Ga4PAs3 (space group Pmm2)
functional: DFT (PBEsol)
a: 3.966 Å
unit-cell parameter b: 7.933 Å
lattice constant c: 5.591 Å
mass density: 5.047 g/cc
⟨d_NN⟩: 2.405 Å

Zr2Sn2S5Se3 (space group Pm)
functional: r2SCAN+D3(BJ)
a: 6.521 Å
unit-cell parameter b: 3.708 Å
lattice constant c: 12.08 Å
mass density: 4.645 g/cc
⟨d_NN⟩: 2.584 Å
lattice angle β of the conventional cell: 91.49 degrees

TaPt₂Se₆ (tantalum platinum selenide) (space group C2/m, monoclinic)
functional: r2SCAN+D3(BJ)
a: 18.84 Å
unit-cell parameter b: 3.671 Å
lattice constant c: 5.764 Å
mass density: 8.706 g/cc
⟨d_NN⟩: 2.525 Å
lattice angle β of the conventional cell: 90.20 degrees

Co-Fe compound CoFe (space group Cmmm, orthorhombic), (001)-plane biaxial strain: -3%
functional: DFT (PBEsol)
a: 2.705 Å
unit-cell parameter b: 3.881 Å
lattice constant c: 4.040 Å
mass density: 8.986 g/cc
⟨d_NN⟩: 2.365 Å
minimum first-shell coordination distance d_min of Co: 2.365 Å
observed: unstrained CoFe (phase not stated): density = 8.3 g/cm³ (Permendur, nominal 50% Co)

Ni₂Zn₃Si (nickel zinc silicide) (space group Fd3̄m, cubic)
functional: DFT (PBE)
a: 10.72 Å
observed: a = 10.718 Å (eta (unfilled Ti2Ni type))

La₃TiAl₂O₉ (lanthanum titanium aluminum oxide) (space group P4/mmm, tetragonal)
functional: DFT (PBE)
a: 3.865 Å
lattice constant c: 11.60 Å
mass density: 6.350 g/cc
⟨d_NN⟩: 2.070 Å

K₂TaNbO₆ (potassium tantalum niobium oxide) (space group Fm3̄m, cubic)
functional: DFT (PBEsol)
a: 7.976 Å
mass density: 5.864 g/cc
⟨d_NN⟩: 2.158 Å

Fe₂Co₂PdPtMnNi (space group R3m, rhombohedral), under an applied pressure of 3 GPa
functional: DFT (PBE)
a: 2.683 Å
lattice constant c: 49.18 Å
mass density: 10.47 g/cc
⟨d_NN⟩: 2.513 Å
minimum first-shell coordination distance d_min of Pd: 2.658 Å
distance from palladium to the furthest atom in its first coordination sphere: 2.700 Å

ordered Mg₀.₃₇₅Zn₀.₆₂₅O (space group Imm2, orthorhombic)
functional: DFT (PBE)
a: 6.589 Å
unit-cell parameter b: 7.910 Å
lattice constant c: 7.901 Å
mass density: 4.257 g/cc
⟨d_NN⟩: 1.969 Å
minimum first-shell coordination distance d_min of O: 1.958 Å

SnSi₂CGe₂ (space group P3m1, trigonal)
functional: DFT (PBE)
a: 3.816 Å
lattice constant c: 19.19 Å
mass density: 4.559 g/cc
⟨d_NN⟩: 2.257 Å

TaNbO5 (space group Pm), +1% biaxial strain in the (001) plane
functional: DFT (PBEsol)
a: 3.879 Å
unit-cell parameter b: 3.894 Å
lattice constant c: 6.752 Å
mass density: 6.013 g/cc
⟨d_NN⟩: 1.937 Å
minimum first-shell coordination distance d_min of Ta: 1.931 Å

MgZn₆O₇ (magnesium zinc oxide) (space group Imm2, orthorhombic), (001)-plane biaxial strain: +2%
functional: DFT (PBE)
a: 3.341 Å
unit-cell parameter b: 23.35 Å
lattice constant c: 4.473 Å
mass density: 5.030 g/cc
⟨d_NN⟩: 2.005 Å
minimum first-shell coordination distance d_min of Mg: 1.988 Å

CuZnS₂ (copper zinc sulfide) (space group Pmc2₁, orthorhombic), uniaxial strain ε = -2.25% along [100]
functional: DFT (PBE)
a: 3.643 Å
unit-cell parameter b: 6.582 Å
lattice constant c: 6.290 Å
mass density: 4.251 g/cc
⟨d_NN⟩: 2.286 Å
minimum first-shell coordination distance d_min of S: 2.272 Å

Nb₂TiVO₈ (niobium titanium vanadium oxide) (space group Pmmm, orthorhombic)
functional: DFT (PBEsol)
a: 2.952 Å
unit-cell parameter b: 6.640 Å
lattice constant c: 6.697 Å
mass density: 5.220 g/cc
⟨d_NN⟩: 1.981 Å

shandite Co₃Sn₂S₂, spin polarization neglected
functional: DFT (PBE)
a: 5.378 Å
lattice constant c: 13.18 Å
mass density: 7.220 g/cc
⟨d_NN⟩: 2.311 Å
observed: Co3Sn2S2 (rhombohedral, R-3m): density = 7.29 g/cm³ (123 K, calculated from X-ray cell); Co3Sn2S2 (R-3m): a = 5.364, c = 13.166 Å (298 K, neutron powder diffraction)

ordered Na₀.₂₅Li₀.₇₅H (space group Pmmm, orthorhombic), (100)-plane biaxial strain: -0.75%
functional: DFT (PBE)
a: 2.983 Å
unit-cell parameter b: 4.240 Å
lattice constant c: 6.006 Å
mass density: 1.046 g/cc
⟨d_NN⟩: 2.045 Å
minimum first-shell coordination distance d_min of Li: 1.993 Å